hybrid DFT (HSE06) run on SrCaSn(110) slab (F-43m), slab thickness = 16.3 Å finished: average nearest-neighbour interatomic distance = 3.307 Å, separation of the film's two opposite outermost atomic planes = 14.01 Å, separation of the closest pair of atoms = 3.218 Å
DFT (LDA) run on B3PAsSb(010) slab (Cm), slab thickness = 3.4 Å finished: E_vac − E_VBM = 5.53 eV
DFT (r2SCAN) run on α-PbO2-type germanium oxide, tantalum substituting for germanium, 6.25% Ta-doped finished: computed width of the largest electronic gap close to E_F = 2.731 eV, computed energy gap between occupied and unoccupied states = 0.000 eV [experiment: undoped GeO2 (rutile, P42/mnm): band gap 4.68 eV (10 K, optical absorption)]
r2SCAN+rVV10 run on MgIrP (P21/c), platinum substituting for iridium, on 1 of 8 sublattice sites finished: substitutional energy = 0.09 eV
TM run on vanadium(001) slab (Fd-3m), slab thickness = 6.3 Å finished: density of states within about 0.2 eV of the Fermi energy = 0.964 states/eV per atom
DFT-PBEsol run on magnesium nitride (R-3c) finished: V/N = 12.0 A^3/atom
hybrid DFT (HSE06) run on Nb3WSeTe7 (Cm), antimony substituting for niobium (site 2 of 3), on 1 of 9 sublattice sites finished: density of states within about 0.4 eV of the Fermi energy = 0.464 states/eV per atom
WC run on SrRhIrGe2 (I-4m2) finished: density of states within about 0.4 eV of the Fermi energy = 0.326 states/eV per atom
DFT (r2SCAN) run on UIrGa5 (P4/mmm) finished: a-axis lattice constant = 4.310 Å, c = 6.678 Å [experiment: a = 4.317, c = 6.745 Å]
hybrid DFT (HSE06) run on Cs2SrCdCl6 (Fm-3m), neutral cadmium-on-strontium antisite defect, relative to the pure elements, supercell of 40 atoms (remark: doubtful: it includes the strain energy of another functional's geometry) finished: defect formation enthalpy ΔH_f = 4.23 eV
AM05 run on LaPdCuGa(11-20) slab (R3m), slab thickness = 8.7 Å finished: electron work function = 3.39 eV
AM05 run on In2Ga2BAs5 (I-4m2), Bi substituting for As (next to 4 Ga), 1 in 25 (remark: doubtful: it includes the strain energy of another functional's geometry) finished: substitutional energy = 1.19 eV
DFT-PBEsol run on MnNiP (P-62m), platinum substituting for nickel, 16.7% Pt-doped finished: density of states within about 0.4 eV of the Fermi energy = 0.624 states/eV per atom, spin polarization near the Fermi level = -47.83 %, net spin magnetic moment per cell = 13.57 Bohr magnetons, maximum spin magnetic moment on a single atom = 2.234 Bohr magnetons
SevenNet-0 (machine-learned potential) run on K2SrThSe4 (P2/m), neutral selenium monovacancy (next to 3 K, 1 Sr and 2 Th), relative to the pure elements, supercell of 32 atoms finished: defect formation enthalpy ΔH_f = 2.89 eV
DFT (LDA) run on Hf4FeSi(101) slab (P4/mcc), slab thickness = 8.2 Å finished: computed band gap = 0.00 eV
DFT-PBEsol run on Sn7Ge2Si5 (R3m), arsenic substituting for germanium (next to 1 Si and 3 Sn), on 1 of 6 sublattice sites finished: substitutional energy = 0.36 eV
DFT (LDA) run on NiS2 (P21/c), sheet, 4 layers finished: E_vac − E_VBM = 5.05 eV
DFT-PBEsol run on HfZr3NbN5 (R3m), neutral O interstitial, 30-atom cell, from the pure elements finished: defect formation enthalpy ΔH_f = -0.33 eV
optB88-vdW run on nickel phosphorus triselenide (R-3) (remark: not the ground state) finished: density of states within about 0.2 eV of the Fermi energy = 0.459 states/eV per atom, spin polarization near the Fermi level = -0.92 %, maximum spin magnetic moment on a single atom = 1.058 Bohr magnetons
DFT (r2SCAN) run on Cs2Cd2SnTe4 (C2/m) finished: V/N = 38.9 A^3/atom
DFT (r2SCAN) run on ZnAl6SnN8 (P-42m), Pb substituting for Al (site 3 of 3), 1 in 12 (remark: doubtful: the moment doesn't fit the electron count, so bands are partly filled on this k-mesh) finished: net spin magnetic moment per cell = 0.778 Bohr magnetons, maximum spin magnetic moment on a single atom = 0.131 Bohr magnetons
DFT (r2SCAN) run on BiSb3SeTe5, neutral antimony monovacancy (site 3 of 3) in a sheet, relative to the pure elements, supercell of 20 atoms (remark: doubtful: it includes the strain energy of another functional's geometry) finished: defect formation enthalpy ΔH_f = 1.67 eV
DFT (r2SCAN) run on Ti4Co5Ag(110) slab (P4/mmm), slab thickness = 4.2 Å finished: density of states within about 0.2 eV of the Fermi energy = 0.976 states/eV per atom
DFT (r2SCAN) run on Ca4Bi4O8I3Br (Cm) finished: conduction-band effective mass = 0.63 mₑ